Q: What does PET-MAD-S 1.6 (machine-learned potential) give for Pb5SnTe6 in C2/m?
A: The atomic volume is 34.7 Å^3/atom.

Q: What does HSEsol give for KScTe2 in P63/mmc?
A: The atomic volume is 31.5 Å^3/atom.

Q: What does SCAN give for Zr2CuAl in Pmmm?
A: The atomic volume is 18.0 Å^3/atom.

Task: estimate the r2SCAN result for ordered Rb0.5Cs0.5ZnAs in P-3m1, trigonal.
Answer: atomic volume 29.6 Å^3/atom

Task: estimate the EAM (force field) result for AlCu2Ti in P2/m, monoclinic.
Answer: atomic volume 14.8 Å^3/atom
In the lab, AlCu2Ti (Fm-3m) shows a volume of 13.66 Å³/atom (diffraction).

Q: What does PET-OMAD-S (machine-learned potential) give for β1-Cu3Al in Fm-3m (+1% uniaxial strain along [001])?
A: The atomic volume is 12.0 Å^3/atom.

Task: estimate the PBEsol result for ordered Hg0.75Zn0.25Se0.5Te0.5 in R3m, rhombohedral.
Answer: atomic volume 30.0 Å^3/atom

Q: What does HSE06 give for TaTlBa2O6 in Fm-3m, cubic (+0.8% uniaxial strain along [001])?
A: The atomic volume is 14.9 Å^3/atom.

Q: What does r2SCAN give for AlIn2BN4 in I-4, tetragonal (-1% uniaxial strain along [110])?
A: The atomic volume is 11.1 Å^3/atom.

Task: estimate the TM result for WVTi2N2 in P4mm, tetragonal.
Answer: atomic volume 12.1 Å^3/atom

Task: estimate the HSE06 result for LiCa2SbO in P4/mmm.
Answer: atomic volume 19.9 Å^3/atom

Task: estimate the OFR2 result for AlIr7 in Fm-3m, cubic.
Answer: atomic volume 14.0 Å^3/atom

Task: estimate the r2SCAN result for TlSbF6 in R-3, rhombohedral (remark: doubtful: two programs disagree under PBEsol).
Answer: atomic volume 16.1 Å^3/atom

Q: What does HSE06+D3(BJ) give for PtSSe in C2/m, monoclinic (+2.4% biaxial strain in the (100) plane)?
A: The atomic volume is 20.5 Å^3/atom.

Q: What does PBEsol give for Au3Ag3O4 in R-3m, rhombohedral?
A: The atomic volume is 16.0 Å^3/atom.

Q: What does LDA give for FeCl4 in Cmmm?
A: The atomic volume is 18.5 Å^3/atom.

Q: What does MACE-MPA-0 (machine-learned potential) give for ordered CsSnCl2.5I0.5 in Amm2, orthorhombic?
A: The atomic volume is 38.8 Å^3/atom.

Q: What does PBEsol give for ordered Mg2Sn0.5Ge0.5O4 in P3m1, trigonal?
A: The atomic volume is 11.6 Å^3/atom.

Q: What does GAM give for Be2GeTiP4 in I-4, tetragonal?
A: The atomic volume is 18.3 Å^3/atom.

Q: What does WC give for SrCaGe2Se4 in P2/m?
A: The atomic volume is 25.3 Å^3/atom.

Q: What does PBE0 give for ordered Cs0.5Li0.5AgBr2 in I222, orthorhombic?
A: The atomic volume is 34.1 Å^3/atom.

Task: estimate the HSE06 result for Cd4AuZr in P6/mmm, hexagonal.
Answer: atomic volume 20.6 Å^3/atom

Q: What does r²SCAN+rVV10 give for Y2Mn2CoNiGe4 in C222?
A: The atomic volume is 16.6 Å^3/atom.

Task: estimate the HSE06 result for HgTe in F-43m, cubic.
Answer: atomic volume 35.4 Å^3/atom
When it is measured, the volume is 33.70 Å³/atom (diffraction).

Task: estimate the MACE-MPA-0 (machine-learned potential) result for InZn2Zr3 in P4/mmm, tetragonal.
Answer: atomic volume 19.8 Å^3/atom

Q: What does PET-OMat-S (machine-learned potential) give for Cu3Ni2Al in P6/mmm, hexagonal?
A: The atomic volume is 12.9 Å^3/atom.

Task: estimate the HSE06 result for Sn2AuCa3 in P4/mmm, tetragonal.
Answer: atomic volume 26.8 Å^3/atom

Q: What does PBEsol give for AlWO4 in C2/m, monoclinic?
A: The atomic volume is 9.9 Å^3/atom.
Experiment gives AlWO4 (C2/m) a volume of 9.78 Å³/atom (diffraction).

Q: What does SOGGA give for stannite-type ZnCu2GeSe4?
A: The atomic volume is 21.2 Å^3/atom.
When it is measured, the volume is 21.73 Å³/atom (diffraction).

Task: estimate the MACE-MPA-0 (machine-learned potential) result for Mo5Sc in C2/m, monoclinic (at 3 GPa).
Answer: atomic volume 16.2 Å^3/atom

Q: What does r2SCAN give for Mg2Pd3As in C2/m?
A: The atomic volume is 15.6 Å^3/atom.

Task: estimate the PBEsol result for Al5Ta3 in Fmm2, orthorhombic.
Answer: atomic volume 16.5 Å^3/atom